DFT results

ZrPtS4 (P2/m) by LDA → V/N 19 Å³/atom
In<sub>2</sub>O (No. 224) by LDA → V/N 20 Å³/atom
BiSb<sub>3</sub>Se<sub>6</sub> (No. 160) by PBE+D3 → V/N 28 Å³/atom
Mg<sub>3</sub>Zn<sub>5</sub>O<sub>8</sub> (No. 44) by CHGNet 0.3.0+D3(BJ) (machine-learned potential) → V/N 13 Å³/atom
Ho<sub>3</sub>Co<sub>3</sub>GaGe<sub>8</sub> (No. 221) by PBE → V/N 17 Å³/atom
PtCu (No. 156), +2.25% (0001) biaxial strain by CHGNet 0.3.0 (machine-learned potential) → V/N 14 Å³/atom
paraelectric LiTaO<sub>3</sub>, under 16 GPa pressure by PBE → V/N 10 Å³/atom; vs experimental value: LiTaO3 (R3c) at ambient pressure: volume = 10.56 Å³/atom (diffraction)
MgSiO<sub>3</sub> (No. 8), -1.5% (100) biaxial strain by SevenNet-0 (machine-learned potential) (remark: doubtful: it relaxed to a cell whose proportions differ from the given one's by over 8%) → V/N 10 Å³/atom; vs experimental value: unstrained MgSiO3 (Pbca): volume = 10.39 Å³/atom (diffraction)
Sn2Pb2TeSSe2 (P4/mmm, no. 123), +1.5% biaxial strain in the (100) plane by PBEsol → V/N 29 Å³/atom
MoRuN<sub>2</sub> (No. 194) by PBE → V/N 10 Å³/atom
FeOCl-type TiNBr, -1.5% (001) biaxial strain by PET-OMAD-S+D3(BJ) (machine-learned potential) → V/N 17 Å³/atom; vs experimental value: unstrained TiNBr (Pmmn): volume = 18.26 Å³/atom (diffraction)
AuCu3-type YIn<sub>3</sub> by r2SCAN → V/N 25 Å³/atom; vs experimental value: volume = 24.33 Å³/atom (diffraction)
V<sub>2</sub>Nb<sub>3</sub>CN<sub>4</sub> (No. 71) by PBEsol → V/N 10 Å³/atom
Hf<sub>3</sub>TiN<sub>4</sub> (No. 11) by PBEsol → V/N 11 Å³/atom
rock-salt ScN by PW91 → V/N 11 Å³/atom; vs experimental value: volume = 11.39 Å³/atom (diffraction)
SeS2 (C2), at 4 GPa by PBE+D3(BJ) → V/N 20 Å³/atom